DFT results

formula & symmetry & case & theory & result & expt. \\
\hline
A15 IrCr3 & - & - & SCAN & m_spin(Cr) 1.76 μB & - \\
Rb4GeP4S12 & C2/c, No. 15 & - & HSEsol & formation enthalpy -0.76 eV atom⁻¹ & - \\
NaSmP2S6 & P21/c & - & PBE & cell volume per atom 23.0 Å3/atom & volume = 21.80 Å³/atom (diffraction) \\
cadmium thiogallate (CdGa2S4) & - & on the r2SCAN structure & r²SCAN with independent particles and HSE06's gap, where absorption reaches 1 per μm & computed optical energy gap 3.33 eV & band gap = 3.58 eV (reflection spectra) \\